Computed values

BeMg3O4 (I-42m); r2SCAN+D3(BJ); E_f -2.83 eV per atom
BaSrAg2Ga6 (Amm2); MACE-MPA-0 (machine-learned potential); E_f -0.39 eV per atom
Mg5S4Se (I4/mmm); BEEF-vdW (remark: doubtful); electron effective mass 0.35 m0
Hf2SnS2Se4 (P3m1), (0001) biaxial strain, ε = -3%; optB88-vdW; strain energy per atom 21.78 meV per atom; half-trace of the in-plane stress tensor (compression negative) -4.901 GPa
LiScSe2 (P-3m1); TASK; calculated direct band gap 2.729 eV
HfTi2Ag2NiAl3 (Amm2); HSE; mean density of states in a window of roughly ±0.2 eV centred on EF 0.387 states/eV per atom
ZrCoNiSi2 (I-4m2), under uniaxial strain of +2% in the [001] direction; PET-OMat-S (machine-learned potential); lowest optical phonon frequency at Γ (imaginary shown as negative) 159.8 1/cm
MgLu2HfO6 (R-3); LDA; lowest optical phonon frequency at Γ (imaginary shown as negative) 113.9 1/cm
NiPtH6 (R-3); SevenNet-l3i5 (machine-learned potential); bulk modulus B0 55 GPa
Sc3TiAu4 (P4/mmm); MACE-MPA-0 (machine-learned potential); volume 19.2 A^3/atom
MgNbZnNi (F-43m); GGA-PBEsol; E_f -0.05 eV per atom
Si4GeSn3 (Pmm2), -0.8% biaxial strain in the (010) plane; GFN1-xTB (tight binding); strain energy per atom 1.298 meV per atom; half-trace of the in-plane stress tensor (compression negative) -1.023 GPa
MgZr3Pt2AuAl2 (Amm2); TM; mean density of states in a window of roughly ±0.2 eV centred on EF 0.399 states/eV per atom
Sr2BN2H (R-3m); LDA (remark: doubtful); electron effective mass 0.46 m0
aluminum diboride (AlB2) (P6/mmm), under uniaxial strain of -1% in the [0001] direction; MACE-MPA-0 (machine-learned potential); lowest optical phonon frequency at Γ (imaginary shown as negative) 247.4 1/cm
In5GaP5Bi (Pmm2); HSE; mean density of states in a window of roughly ±0.4 eV centred on EF 0.046 states/eV per atom
In2Al3P3Sb2 (R3m); GGA-PBEsol; E_f -0.22 eV per atom
K2NiF4-type dicalcium silicate, under uniaxial strain of +0.8% in the [110] direction; rigid-ion Morse (force field); volume 11.0 A^3/atom; vs measured: unstrained Ca2SiO4 (P21/c): volume 12.32 Å³/atom (diffraction)
dihafnium sulfide (Hf2S) (P6_3/mmc); LAK; volume 19.9 A^3/atom
Ba2Zr2AsP (Imma); r2SCAN+rVV10; E_f -1.03 eV per atom
LuBiO2I2 (P4mm); HSE06+D3(BJ); volume 22.4 A^3/atom
Mg3Zn2S4Te (P1); r2SCAN+D3(BJ)-ATM; calculated E_gap 3.07 eV
Ti2Ta2C3 (C2/m); optB86b-vdW; mean density of states in a window of roughly ±0.2 eV centred on EF 0.330 states/eV per atom
TaZrMoP3 (R3); PET-OMAD-S (machine-learned potential); C44 174.9 GPa; Poisson's ratio (Voigt–Reuss–Hill average) 0.250; longitudinal acoustic velocity (polycrystalline average) 6.337 km/s; polycrystalline shear wave velocity 3.658 km/s; Debye temperature from elastic constants 482.1 K
YRhTe (F-43m); HSE; calculated E_gap 0.88 eV
In3Al2AsSb4 (R3m); r²SCAN; volume 31.5 A^3/atom
Cd5SeTe4 (Imm2); PBEsol+D3(BJ); electron effective mass 0.06 m0
Ba2IrNi (R3m); r2SCAN+D3(BJ); density ρ 6.630 g/cm³; mean NN distance 2.827 Å; lattice constant a 4.254 Å; unit-cell parameter c 25.20 Å; average distance from the Ba site to its 6 nearest neighbors 3.199 Å
Hf2MoCu (Fm-3m); GGA-PBEsol (remark: without LO-TO splitting); maximum zone-center phonon frequency (no LO-TO splitting) 187 1/cm
silver thiophosphate (Ag3PS4) (P-43m), (111) biaxial strain, ε = +1%; GGA-PBEsol (remark: without LO-TO splitting); maximum zone-center phonon frequency (no LO-TO splitting) 460 1/cm
sodium cadmium phosphate (NaCdPO4) (I-4); MACE-MPA-0+D3(BJ) (machine-learned potential); volume 15.6 A^3/atom; vs measured: NaCdPO4 (Pna21): volume 12.71 Å³/atom (diffraction)
MgZn4Se3Te2 (Cm), (001) biaxial strain, ε = +2%; HSE; calculated E_gap 2.19 eV